First-principles data

crystal	symmetry	case	measured	method	remark	result
NbSSe	-	sheet	-	MACE-MPA-0 (machine-learned potential)	-	in-plane ⟨Y_2D⟩ 66.42 N/m
BaZnGeSb2	P-6m2	-	-	PBEsol	-	theoretical band gap E_g 0.00 eV
Ge5S2Se3	R-3m	on the lattice of Sn5S2Se3	-	PBE	-	theoretical lowest direct band-gap energy E_dir 0.486 eV
SbVAs2F2	P-6m2	on the lattice of SbNbAs2F2	-	PBE+D3(BJ)	-	nearest-neighbor distance averaged over all atoms 2.522 angstrom; avg. NN distance at the V site (12 neighbors) 2.841 angstrom
CdMnTe2	I-42d	-	-	PET-OMat-S (machine-learned potential)	not the ground state	heat of formation -0.29 eV per atom
Hf2S3Se	P3m1	-1.5% biaxial strain in the (0001) plane	-	rev-vdW-DF2	-	theoretical band gap E_g 0.22 eV
BeMg₃Hg₃S₇	R3m	+0.5% biaxial strain in the (0001) plane	-	LDA	-	theoretical lowest direct band-gap energy E_dir 0.535 eV
MgCd2ZnS4	Pmmm	at 3 GPa	-	r2SCAN	-	atomic volume 18.2 Å^3/atom
Au₄PbSnP₄	Amm2	-	-	PET-OMat-S (machine-learned potential)	-	lowest ω_opt(Γ) (< 0 if imaginary) 13.51 cm⁻¹
Pb2ZrTiO6	I4mm	-0.75% biaxial strain in the (001) plane	PbZr0.5Ti0.5O3 (alloy, P4mm): refractive index = 2.54 (film, ellipsometry at 633 nm); PbZr0.5Ti0.5O3 (perovskite, P4mm): electronic permittivity = 5.64 (film, spectroscopic ellipsometry)	PBEsol	-	lowest ω_opt(Γ) (< 0 if imaginary) 15.29 cm⁻¹; one-third of the trace of the high-frequency dielectric tensor 6.812; n_∞ (orientational average) 2.610; refractive index difference n_e − n_o -0.074
Be₃Al	P-6m2	-	-	LDA	-	theoretical band gap E_g 0.00 eV
MgI₂O₆	P3	+0.8% biaxial strain in the (0001) plane	-	HSE06@PBE	-	theoretical lowest direct band-gap energy E_dir 4.880 eV
Ta₃NiC₄	Immm	-	-	PBE	-	atomic volume 10.3 Å^3/atom
Ta₆Mo	C2/m	+3% uniaxial strain along [010], other dimensions held	-	PBEsol	-	nearest-neighbor distance averaged over all atoms 2.798 angstrom; shortest Mo–neighbor distance in the first coordination shell 2.776 angstrom; d_max from Mo to its first coordination shell 2.809 angstrom
BaCaTi2O6	Pmm2	+3% uniaxial strain along [010]	-	MACE-MPA-0 (machine-learned potential)	-	ΔE vs. the undeformed cell 3.971 meV atom⁻¹; applied uniaxial stress (σ > 0 for tension) 3.848 GPa
AlGa₃Sb₄	P-43m	-2.4% biaxial strain in the (110) plane	-	PBE0@PBE	-	theoretical band gap E_g 1.35 eV